Calculated properties

HSEsol predicts that triclinic Ta5Cs6SbSi6S30 (P1, #1) has a net magnetization of 0.00 Bohr magnetons per atom.

r2SCAN gives Zr3Ti4Al13 (P4/mmm) a modulus of rigidity of 78 GPa and a Young's modulus of 190 GPa.

When VScO4 (I41/amd) is measured, the optical gap is 3.49 eV (77 K, lowest band of the luminescence excitation spectrum). HSE06 predicts that scheelite-type VScO4 has a calculated Eg of 3.98 eV.

r2SCAN predicts that the (10-14) face of rhombohedral ordered Ba0.25Sr0.75Te0.5Se0.5 (R-3m, #166) has a specific surface energy of 0.83 J m-2.

r2SCAN gives Ga27AsN26 (F-43m) a D_calc of 6.07 g cm⁻³, an energy relative to the most stable decomposition products of 63 meV per atom and an E_coh of 4.33 eV per atom.

HSE06 predicts that tetragonal Be5Cu9AgSi5Te20 (I-4, #82) has a calculated electronic band gap Eg with SOC included of 1.14 eV.

r2SCAN predicts that the (10-11) surface of Pd6Ge2Bi (P-62m) has a r2SCAN energy change on adsorption of H2 without dissociation of -0.38 eV.

G0W0@r2SCAN (with r2SCAN's spin-orbit coupling added) gives monoclinic Sb3AsTe6 (P21/m, #11) a calculated minimum direct band gap (G0W0+SOC) of 0.35 eV and a calculated Eg,dir − Eg (G0W0+SOC) of 0.07 eV.

r2SCAN+rVV10 gives orthorhombic GePSe (Pnna, #52) a net magnetization of 0.00 Bohr magnetons per atom.

r2SCAN predicts that the (0 1 1) face of monoclinic TaAg3Te4 (Pm, #6) (remark: perhaps lowered by a distortion) has a specific surface energy of 0.07 J m-2.

r2SCAN gives the (311) surface of Ta7WSi16 (F222) a specific surface energy of 2.17 J m-2.

a fit to the RPA's screening (on r2SCAN's bands) predicts that monoclinic Sn5O6 (P21/c, #14) has an inverse screening length of 1.25 Å⁻¹.

r2SCAN+rVV10 predicts that the (102) surface of Cd2GeTe4 (P-42m) has a specific surface energy of 0.46 J m-2.

r2SCAN gives interstitial hydrogen (H_i) in orthorhombic SiO2 (Ibam, #72) an interstitial hydrogen binding energy of -2.46 eV, a change in cell volume induced by one extra hydrogen atom of 3.4 Å3 and a change in total magnetization of the cell upon insertion of one H atom of 1 Bohr magnetons.

r2SCAN gives cubic Nb2Lu6C7 (Fm-3m, #225) a D_calc of 10.31 g cm⁻³, an energy relative to the most stable decomposition products of 61 meV per atom, an E_coh of 6.68 eV per atom and an electronic DOS g(EF) of 0.26 per eV per atom.

r2SCAN predicts that monoclinic ordered Mg0.8Cd0.2O (C2/m, #12) has a D_calc of 4.77 g cm⁻³, an energy relative to the most stable decomposition products of 61 meV per atom and an E_coh of 4.79 eV per atom.

r2SCAN+rVV10 gives orthorhombic Al3Zn2Sb3Te2 (Cmc21, #36) a net magnetization of 0.00 Bohr magnetons per atom.

r2SCAN+rVV10 gives trigonal Cu3Cs2O2Br (P-3m1, #164) a modulus of rigidity of 9 GPa and a Young's modulus of 23 GPa.

HSE06 predicts that tetragonal WMg3N4 (I-42m, #121) has a ΔHf of -0.87 eV per atom.

r2SCAN predicts that the (10-11) face of hexagonal Ag2Pt6MgNaB2 (P6/mmm, #191) has a specific surface energy of 1.32 J m-2.

r2SCAN gives TlIn(BO3)2 (R-3) a modulus of rigidity of 60 GPa and a Young's modulus of 160 GPa.

r2SCAN predicts that monoclinic MoK2O3S (C2/m, #12) has a net magnetization of 0.00 Bohr magnetons per atom.

r2SCAN+rVV10 predicts that tetragonal SnYLaBaOS (P4/mmm, #123) has a ΔHf of -2.25 eV per atom.

r2SCAN gives the (0 0 1) face of tetragonal Cr2Ti (P4/nmm, #129) a workfunction of 3.67 eV.

r2SCAN+rVV10 predicts that monoclinic NbNiF8 (P2/c, #13) has a bulk modulus of 26 GPa.

As measured, AlAsO4 (low-quartz type, P3121) has a bulk modulus of 36 GPa (single crystal, single-crystal X-ray diffraction in diamond-anvil cell). r2SCAN predicts that tetragonal AlAsO4 (I41md, #109) has a bulk modulus of 233 GPa.

r2SCAN with the RPA's correction gives TiW3 (Fm-3m) a RPA-corrected average energy of a set of vacancies of 3.64 eV.

HSE06+D3 gives triclinic N2H10ThW6S16Cl12 (P-1, #2) a calculated Eg of 2.99 eV.

r2SCAN predicts that trigonal Ta3Sc6C8 (P-31m, #162) has a D_calc of 6.96 g cm⁻³, an energy relative to the most stable decomposition products of 22 meV per atom, an E_coh of 7.14 eV per atom and an electronic DOS g(EF) of 0.18 per eV per atom.

r2SCAN predicts that triclinic NiCoFe2Sb8 (P-1, #2) has a net magnetization of 0.02 Bohr magnetons per atom.

r2SCAN gives Sr12BiV7O32 (P1) a ΔHf of -2.97 eV per atom.

r2SCAN gives rhombohedral SnCaNaSbO6 (R-3, #148) a net magnetization of 0.00 Bohr magnetons per atom.